DFT (PBEsol) predicts that HfWSi4 [Amm2] has an electronic density of states near the Fermi level (within about 0.2 eV) of 0.458 states/eV per atom.
DFT (PBE) predicts that PtAgIn4 [P4/mmm] has an electronic density of states near the Fermi level (within about 0.2 eV) of 0.397 states/eV per atom.
RPBE predicts that Ba2TiMnO6 [P4/mmm] (on the lattice of Sr2TiMnO6) (remark: doubtful) has an electronic density of states near the Fermi level (within about 0.2 eV) of 0.157 states/eV per atom and a DOS spin polarization near EF of 94.32 %.
DFT (PBEsol) predicts that GeIn2S2Te2 [I-4m2] (on the lattice of GeBi2S2Te2) (remark: doubtful) has an electronic density of states near the Fermi level (within about 0.2 eV) of 0.352 states/eV per atom.
rev-vdW-DF2 predicts that Nb2W3 [Fmmm] has an electronic density of states near the Fermi level (within about 0.2 eV) of 0.511 states/eV per atom.
DFT (PBE) predicts that ordered Zr0.5Ti0.5Si [Pmn21] (-1.5% uniaxial strain along [100]) has an electronic density of states near the Fermi level (within about 0.2 eV) of 0.311 states/eV per atom, a strain energy of 2.282 meV/atom and an axial stress under uniaxial loading (tensile positive) of -2.896 GPa.
DFT (PBEsol) gives Ta2NbN3 [Cm] (+2% biaxial strain in the (001) plane) (remark: doubtful) an electronic density of states near the Fermi level (within about 0.2 eV) of 0.055 states/eV per atom.
rev-vdW-DF2 gives WHfS2Te2 [P-6m2] (-3% biaxial strain in the (0001) plane, other dimensions held) an electronic density of states near the Fermi level (within about 0.2 eV) of 0.553 states/eV per atom, a strain energy of 26.44 meV/atom and a mean biaxial stress (tension positive) of -5.856 GPa.
DFT (PBE) predicts that β-Co has an electronic density of states near the Fermi level (within about 0.2 eV) of 1.175 states/eV per atom, a Fermi velocity averaged over the Fermi surface of 3.742 10⁵ m/s, a DOS spin polarization near EF of -73.58 %, a VRH shear modulus G of 102.7 GPa, an E_Hill of 265.2 GPa and a single-crystal elastic constant C11 of 293.8 GPa. Measurements on it find a Young's modulus of 199.7 GPa (β (fcc), 298 K) and a C11 of 225 GPa (298 K). Measurements on Co (ε, hexagonal, P63/mmc) find a shear modulus of 76 GPa.
DFT (PBE) gives Au2In [Amm2] an electronic density of states near the Fermi level (within about 0.2 eV) of 0.275 states/eV per atom.
revPBE gives NbCu [R-3m] an electronic density of states near the Fermi level (within about 0.2 eV) of 0.858 states/eV per atom and a Fermi velocity averaged over the Fermi surface of 5.360 10⁵ m/s.
DFT (LDA) gives La2TiMnO6 [Fm-3m] an electronic density of states near the Fermi level (within about 0.2 eV) of 0.288 states/eV per atom, a DOS spin polarization near EF of -96.88 % and a maximum local spin moment of 1.074 μB.
revPBE gives Ge2Zn3As2O2 [I4/mmm] an electronic density of states near the Fermi level (within about 0.2 eV) of 0.069 states/eV per atom.
revTPSS gives Au4In3Sn [Pmm2] (+3% biaxial strain in the (010) plane) (remark: doubtful: the k-mesh, or the interpolation on it, may be too coarse) an electronic density of states near the Fermi level (within about 0.2 eV) of 0.326 states/eV per atom.
DFT (PBEsol) gives rock-salt ZrN [Fm-3m] an electronic density of states near the Fermi level (within about 0.2 eV) of 0.340 states/eV per atom, a Fermi velocity averaged over the Fermi surface of 10.05 10⁵ m/s, a direction-averaged ωp of 8.739 eV and an orientation-averaged ρλ product of 6.696 10⁻¹⁶ Ω m². Experimentally, ZrN (Fm-3m) has a plasma energy of 8.08 eV (film, Drude-Lorentz fit to a published dielectric function).
WC gives TiNi [P-6m2] (at 7.5 GPa) an electronic density of states near the Fermi level (within about 0.2 eV) of 1.267 states/eV per atom and a Fermi velocity averaged over the Fermi surface of 2.439 10⁵ m/s.
SCAN predicts that TiBiSc2O6 [R32] (on the lattice of TiYSc2O6) (remark: doubtful) has an electronic density of states near the Fermi level (within about 0.2 eV) of 0.189 states/eV per atom and a DOS spin polarization near EF of 69.04 %.
optB88-vdW predicts that MoReS2Se2 [P3m1] (at 4.5 GPa) has an electronic density of states near the Fermi level (within about 0.2 eV) of 0.508 states/eV per atom.
DFT (PBE) gives LaRhGe3 [I4mm] (+1% biaxial strain in the (001) plane) an electronic density of states near the Fermi level (within about 0.2 eV) of 0.362 states/eV per atom, a strain energy of 1.911 meV/atom and a mean biaxial stress (tension positive) of 1.531 GPa.
r2SCAN+rVV10 predicts that PtCoGe [F-43m] has an electronic density of states near the Fermi level (within about 0.2 eV) of 0.484 states/eV per atom and a Fermi velocity averaged over the Fermi surface of 5.964 10⁵ m/s.
revPBE gives VO2 [Fm-3m] an electronic density of states near the Fermi level (within about 0.2 eV) of 0.675 states/eV per atom, a Fermi velocity averaged over the Fermi surface of 1.419 10⁵ m/s, a DOS spin polarization near EF of 100 % and a maximum local spin moment of 1.130 μB.
rev-vdW-DF2 predicts that MoSnSe4 [P2/m] has an electronic density of states near the Fermi level (within about 0.2 eV) of 0.553 states/eV per atom.
DFT (LDA) gives TaCoW2 [F-43m] (+3% biaxial strain in the (001) plane) (remark: not the ground state) an electronic density of states near the Fermi level (within about 0.2 eV) of 0.995 states/eV per atom, a Fermi velocity averaged over the Fermi surface of 2.585 10⁵ m/s, a DOS spin polarization near EF of -3.29 % and a maximum local spin moment of 1.011 μB.
RPBE gives Mo3FeN4 [P2/m] (+3% uniaxial strain along [010]) an electronic density of states near the Fermi level (within about 0.2 eV) of 0.600 states/eV per atom, a DOS spin polarization near EF of -0.51 % and a maximum local spin moment of 2.762 μB.